Computed values

Formula; Space group; Theory; Volume per atom [Å3/atom]; expt.
orthorhombic tridymite (SiO2); C2221; PBEsol; 15.3; volume 15.08 Å³/atom (diffraction)
rhombohedral KGaC2O6; R-3; PBEsol; 11.9; -
ZrPtIn; F-43m; r2SCAN; 22.0; -
triclinic PN2Br5; P1; rVV10; 29.9; -
ScAgPb; F-43m; r2SCAN; 23.8; -
tetragonal Pd4Se; P-421c; SCAN+rVV10; 15.4; -
cubic SrPt4In; F-43m; rSCAN; 19.0; -
Mg3Cd; Pm-3m; r2SCAN+rVV10+SOC; 21.4; -